First-principles data

Crystal & Space group & System & Method & Result & observed \\
\hline
LiYMg2Cd4Te8 & P-3m1 & - & r2SCAN+rVV10 & volume per atom 32.9 Å3/atom & - \\
La2Np3O8Se & P-3m1 & - & r2SCAN+U & rigidity modulus 55 GPa; Young's modulus E 147 GPa & - \\
Se₂S (100) surface & C2 & - & r2SCAN+rVV10 & surface energy 0.18 J/m^2 & - \\
SrCaTa₂Nb₂O₁₂ & P2₁ & - & r2SCANh & calculated bandgap 4.55 eV & - \\
rock-salt SrPo & - & - & r2SCAN+rVV10 & bulk elastic modulus 33 GPa & - \\
La₃Si₆N₁₁ & P4bm & - & derived from first-order quasi-harmonic phonons in HSE06 (with r2SCAN's k-mesh correction) & HSE06 thermoelastic relaxation strength Δ at 300 K 1.97 parts per thousand & - \\
Zr₂TiS₃Cl₃ & Pmmn & - & r2SCAN+rVV10 & reflectance difference between polarizations at 633 nm 9 points & - \\
Ti₂Nb₂C₃N & R-3m & - & r2SCAN & ρ_calc 6.52 g/cm3; ΔE vs. competing phases 18 meV atom⁻¹; energy of cohesion 7.29 eV atom⁻¹; Fermi-level density of states 0.34 per eV per atom & - \\
GaS & R-3m & - & HSE06 & calculated bandgap 2.41 eV & GaS (3-layer polytype, R-3m): band gap 2.55 eV (film, room-temperature photoluminescence) \\
Ga₂S₃ & Cmc2₁ & - & r2SCAN & total magnetic moment per atom 0.00 μ_B/atom & - \\
Ba2TcSi7O18 & P312 & - & the spin-polarised Bethe-Salpeter equation (on G0W0's levels from HSE06) & lowest d–d excitation energy from the Bethe–Salpeter equation 3.54 eV & - \\
Ni₆Si₂B (20-21) surface & P-62m & no spin & r2SCAN & surface energy 2.21 J/m^2 & - \\
MnFe2CoAl4 & P4/mmm & (104) surface & r2SCAN & work function 4.69 eV & - \\
Zn₈Se₇S & F-43m & - & r2SCANh & calculated fundamental gap including spin–orbit effects 2.40 eV; ρ_calc 5.15 g/cm3; ΔE vs. competing phases 5 meV atom⁻¹ & - \\
CSe₂ & I-42d & - & HSE06 & calculated minimum direct energy gap 2.04 eV; ρ_calc 4.93 g/cm3; ΔE vs. competing phases 747 meV atom⁻¹ & - \\
MnAl₃N₄ & P-43m & - & r2SCAN, for the best-conducting or the mean polarisation & lowest plasmon energy for the most conductive or the average polarisation 1.40 eV & - \\